| compound | space group | method | result | measured |
|---|---|---|---|---|
| hcp Zn | - | r2SCAN | unit-cell parameter a 2.602 angstrom; length of lattice vector c 4.954 angstrom | a = 2.665, c = 4.947 Å (293 K) |
| Au3Y | Pmmn, orthorhombic | r2SCAN+D4 | atomic volume 19.6 Å^3/atom | - |
| FeGe3K2Se8 | P2_1, monoclinic | LDA | unit-cell parameter a 7.262 angstrom; unit cell dimension b 11.717 angstrom; length of lattice vector c 17.185 angstrom; unit cell parameter beta 96.11 deg | - |
| rock-salt CHf | Fm-3m, cubic | r2SCAN0 | isotropic shear modulus 210 GPa; Young's modulus (isotropic average) 494 GPa; isotropic Poisson ratio ν 0.175; single-crystal elastic constant C11 541 GPa; single-crystal elastic constant C12 109 GPa; single-crystal elastic constant C13 109 GPa | shear modulus = 193 GPa (B1 NaCl), Young's modulus = 410 GPa (ceramic), Poisson's ratio = 0.166 (NaCl type, 298 K, sample density 11.94 g/cm3, not fully dense), C11 = 500 GPa, C12 = 114 GPa (B1 NaCl, 298 K) |